Simulation summary

Compound  Symmetry  Case  Theory  Remark  Result  experiment
perovskite potassium trifluorozincate  Pm-3m  -  HSE06  -  unit-cell parameter a 4.079 Å; ρ_calc 3.950 g/cc; average nearest-neighbor distance ⟨dNN⟩ 2.209 Å; minimum first-shell distance around K 2.884 Å; first-shell K bond distance (max.) 2.884 Å  a = 4.056 Å, density 4.02 g/cm³ (perovskite)
Cu2LiSi  Fm-3m  -  PBEsol  -  unit-cell parameter a 5.687 Å; ρ_calc 5.854 g/cc; average nearest-neighbor distance ⟨dNN⟩ 2.463 Å; minimum first-shell distance around Li 2.463 Å; first-shell Li bond distance (max.) 2.463 Å  a = 5.776 Å (diffraction)
Sc2S3  C2/m  -1.5% uniaxial strain along [010]  r²SCAN  -  unit-cell parameter a 13.87 Å; cell parameter along the b axis 3.664 Å; lattice constant c 8.645 Å; ρ_calc 2.916 g/cc; average nearest-neighbor distance ⟨dNN⟩ 2.510 Å; minimum first-shell distance around Sc 2.450 Å  unstrained Sc2S3 (Fddd): density 2.917 g/cm³ (x-ray)
germanium(IV) sulfide (GeS2)  Fdd2  -  r²SCAN  doubtful: two programs disagree under PBEsol  unit-cell parameter a 11.18 Å; lattice constant c 7.934 Å  a = 11.66, b = 22.34, c = 6.86 Å (diffraction, on the paper's own axes)
AgPd3Zr2  P4mm  -  r²SCAN  -  unit-cell parameter a 3.478 Å; lattice constant c 8.710 Å; ρ_calc 9.605 g/cc; average nearest-neighbor distance ⟨dNN⟩ 2.812 Å; mean interatomic distance between zirconium and its 10 nearest neighbouring atoms 2.862 Å  -
ZnGaScO4  R3m  (0001) in-plane biaxial strain of +1.5%  r²SCAN  -  unit-cell parameter a 3.320 Å; lattice constant c 25.16 Å; ρ_calc 5.061 g/cc; average nearest-neighbor distance ⟨dNN⟩ 1.969 Å; minimum first-shell distance around Zn 1.956 Å; first-shell Zn bond distance (max.) 2.002 Å  -
MgY2Ag  P4mm  -  r²SCAN  -  unit-cell parameter a 3.705 Å; lattice constant c 7.483 Å; ρ_calc 5.011 g/cc; average nearest-neighbor distance ⟨dNN⟩ 3.100 Å  -
In3Zn3Pt2PdZr3  Imm2  pressurized to 5 GPa  r²SCAN  -  unit-cell parameter a 4.611 Å; cell parameter along the b axis 13.84 Å; lattice constant c 6.493 Å; ρ_calc 10.51 g/cc; average nearest-neighbor distance ⟨dNN⟩ 2.794 Å; minimum first-shell distance around Zn 2.767 Å  -
CuPd2Sc  P4/mmm  -  r²SCAN  -  unit-cell parameter a 4.021 Å; lattice constant c 3.697 Å; ρ_calc 8.926 g/cc; average nearest-neighbor distance ⟨dNN⟩ 2.731 Å  -
Pd5AuIn2  I4/mmm  -  r²SCAN  -  unit-cell parameter a 5.793 Å; lattice constant c 7.779 Å; ρ_calc 12.19 g/cc; average nearest-neighbor distance ⟨dNN⟩ 2.825 Å  -
SrAsH  P2_1/m  (010) in-plane biaxial strain of +0.8%  HSE06  -  unit-cell parameter a 4.410 Å; cell parameter along the b axis 4.761 Å; lattice constant c 6.525 Å; ρ_calc 3.999 g/cc; average nearest-neighbor distance ⟨dNN⟩ 1.944 Å; minimum first-shell distance around Sr 2.742 Å  -
BiRhZr  F-43m  -  r²SCAN  -  unit-cell parameter a 6.407 Å; ρ_calc 10.18 g/cc; average nearest-neighbor distance ⟨dNN⟩ 2.774 Å; mean interatomic distance between bismuth and its 4 nearest neighbouring atoms 2.774 Å  -
InCuSiS4  I-4  (001) in-plane biaxial strain of +0.5%  r²SCAN  -  unit-cell parameter a 5.624 Å; lattice constant c 9.685 Å; ρ_calc 3.628 g/cc; average nearest-neighbor distance ⟨dNN⟩ 2.210 Å; minimum first-shell distance around Cu 2.304 Å; first-shell Cu bond distance (max.) 2.304 Å  -
Al3GaAs3Sb  P3m1  (0001) in-plane biaxial strain of +2.4%  HSE06  -  unit-cell parameter a 4.191 Å; lattice constant c 13.37 Å; ρ_calc 4.061 g/cc; average nearest-neighbor distance ⟨dNN⟩ 2.502 Å; minimum first-shell distance around Sb 2.615 Å; first-shell Sb bond distance (max.) 2.669 Å  -
Cs2ClBr  P4/mmm  -  HSE06  -  unit-cell parameter a 5.096 Å; lattice constant c 7.208 Å; ρ_calc 3.381 g/cc; average nearest-neighbor distance ⟨dNN⟩ 3.604 Å  -
Ir3Ru  Pmmm  -  r²SCAN  -  unit-cell parameter a 2.705 Å; cell parameter along the b axis 3.830 Å; lattice constant c 5.412 Å; ρ_calc 20.07 g/cc; average nearest-neighbor distance ⟨dNN⟩ 2.689 Å  -